Calculated properties

r2SCAN predicts that a (110)-oriented CaGaScZn surface (space group No. 216) (7.3 Å thick) has a mean nearest-neighbour distance of 2.920 Å, a slab thickness d between the centres of the outermost atoms of 5.651 Å and a shortest interatomic distance of 2.861 Å.
r2SCAN gives a neutral V vacancy in ZrTaV4 (space group F-43m) (24-atom cell) a near-Fermi-level density of states (DOS, window half-width ≈ 0.4 eV) of 1.402 states/eV per atom.
PBEsol gives an Ir-for-Au substitution in A15 AuTi3 (site fraction 1/8) a substitutional energy of -0.7 eV.
HSE06 gives the (001) surface of Fe3N2 (space group Pnma) (5.5 Å film) (remark: doubtful: the cells may be in different spin or electronic states, so their differences needn't come from the stated change) a near-Fermi-level density of states (DOS, window half-width ≈ 0.2 eV) of 0.296 states/eV per atom, a spin polarisation of the electronic states near the Fermi level of 11.86 % and a maximum spin magnetic moment on a single atom of 3.494 μB.
r2SCAN+rVV10 predicts that a (110)-oriented CoMnRuV surface (space group No. 216) (4.1 Å thick) (remark: doubtful) has a net magnetic moment μ of 1.1 μB per atom.
r2SCAN gives a Cu-for-Co substitution (site 2 of 2) in CaCo2P2 (space group No. 154) (site fraction 1/12) a substitutional energy of 1.4 eV.
r2SCAN predicts that MgP4Si2Zn (space group No. 82) has a bulk modulus of 86 GPa.
PBEsol gives AlY (space group No. 63) a lattice parameter along the a axis of 3.720 Å, a lattice parameter b of 11.57 Å, a c-axis lattice parameter of 4.425 Å, a D_calc of 4.041 g/cm³, a mean nearest-neighbour distance of 2.885 Å and a shortest interatomic distance of 2.709 Å. When AlY (Cmcm) is measured, a = 3.884, b = 11.522, c = 4.385 Å (on the paper's own axes) and the density is 3.921 g/cm³ (X-ray density).
HSE12s predicts that a (100)-oriented O6Ru2Zn surface (space group No. 136) (9.1 Å thick) (remark: doubtful: it includes the strain energy of another functional's geometry) has a specific surface energy of 0.8 J/m^2.
PBEsol gives a (100)-oriented In3Se2 surface (space group No. 43) (6.1 Å thick) a workfunction of 4.7 eV.
r2SCAN predicts that AlCuLu (space group No. 189) has a lattice parameter along the a axis of 7.002 Å, a c-axis lattice parameter of 3.786 Å, a D_calc of 8.229 g/cm³, a mean nearest-neighbour distance of 2.675 Å and a shortest interatomic distance of 2.535 Å.
HSE12+SOC gives a (010)-oriented laurionite-type HIOSr surface (4.2 Å thick) a theoretical band gap of 5.1 eV.
SevenNet-l3i5 (machine-learned potential) gives AlMo4S8 (space group No. 119) an atomic volume of 18 Å³/atom. Measurements on AlMo4S8 (F-43m) find a volume of 17.65 Å³/atom (diffraction).
r2SCAN predicts that Ga substituting for Zn in ZnInSn (space group F-43m) (1 in 8) has a near-Fermi-level density of states (DOS, window half-width ≈ 0.4 eV) of 0.430 states/eV per atom.
MEAM (force field) gives FeMn2Ni (space group No. 119) a bulk modulus of 153 GPa.
HSE06 gives F3InMn (space group No. 12) (remark: not the ground state) an E_form of -2.4 eV atom⁻¹.